Computed values

1. InGaAs2 [R-3m], -0.8% biaxial strain in the (0001) plane: PBE density of states within about 0.2 eV of the Fermi level 0.577 states/eV per atom, mean Fermi velocity 7.460 10⁵ m/s, energy relative to the unstrained cell 0.569 meV/atom, mean in-plane stress, positive in tension -0.504 GPa
2. simple cubic bismuth [Pm-3m, cubic]: PBE density of states within about 0.2 eV of the Fermi level 0.578 states/eV per atom, mean Fermi velocity 16.31 10⁵ m/s, shear modulus (Hill average) 16.81 GPa, Young's modulus (Hill average) 44.93 GPa, elastic constant C11 118.9 GPa, elastic constant C12 9.29 GPa; vs experiment: Bi (R-3m): shear modulus = 12.35 GPa; Bi (rhombohedral, R-3m): Young's modulus = 32 GPa
3. In3N2As [I-4m2, tetragonal]: PBE density of states within about 0.2 eV of the Fermi level 0.164 states/eV per atom, shear modulus (Hill average) 27.67 GPa, Young's modulus (Hill average) 74.97 GPa, elastic constant C11 123.2 GPa, elastic constant C12 66.77 GPa, elastic constant C13 74.25 GPa
4. ZrWGa6 [C2/m], +2% biaxial strain in the (010) plane: optB88-vdW density of states within about 0.2 eV of the Fermi level 0.343 states/eV per atom
5. LiAg2Sn [Fm-3m, cubic], on the lattice of LiPd2Sn: optB88-vdW density of states within about 0.2 eV of the Fermi level 0.211 states/eV per atom, mean Fermi velocity 12.93 10⁵ m/s
6. CdSnO2 [P4/nmm, tetragonal], at 1.5 GPa: PBE density of states within about 0.2 eV of the Fermi level 0.198 states/eV per atom
7. Hf4WSi5 [R-3m, rhombohedral], at 3 GPa: r2SCAN density of states within about 0.2 eV of the Fermi level 0.213 states/eV per atom
8. NiFe [Pm-3m, cubic], at 7.5 GPa: LAK density of states within about 0.2 eV of the Fermi level 1.391 states/eV per atom, spin polarisation near the Fermi level -79.67 %, largest spin moment on one atom 3.197 μB; vs experiment: NiFe (alloy, Fm-3m) at ambient pressure: ordered moment = 2.6 μB (for Fe, neutron diffuse scattering)
9. Mn5Co3N2 [Pmm2, orthorhombic], +3.6% shear strain between [010] and [100]: LDA (remark: doubtful) density of states within about 0.2 eV of the Fermi level 0.813 states/eV per atom, spin polarisation near the Fermi level 29.92 %, largest spin moment on one atom 2.611 μB, energy relative to the unstrained cell 5.053 meV/atom, shear stress 4.632 GPa
10. HfTiGeSi3 [C2]: r2SCAN density of states within about 0.2 eV of the Fermi level 0.321 states/eV per atom
11. α-tungsten carbide, on the lattice of WN: PBEsol density of states within about 0.2 eV of the Fermi level 0.130 states/eV per atom
12. sodium [Im-3m, cubic]: PBEsol density of states within about 0.2 eV of the Fermi level 0.454 states/eV per atom, mean Fermi velocity 10.74 10⁵ m/s, shear modulus (Hill average) 2.77 GPa, Young's modulus (Hill average) 7.44 GPa, elastic constant C11 8.87 GPa, elastic constant C12 7.50 GPa; vs experiment: shear modulus = 1.7 GPa (295 K, acoustic), Young's modulus = 6.8 GPa (bcc, 298 K), C11 = 7.3 GPa (cubic, single crystal, 298 K, adiabatic), C12 = 6.1 GPa (single crystal, 300 K)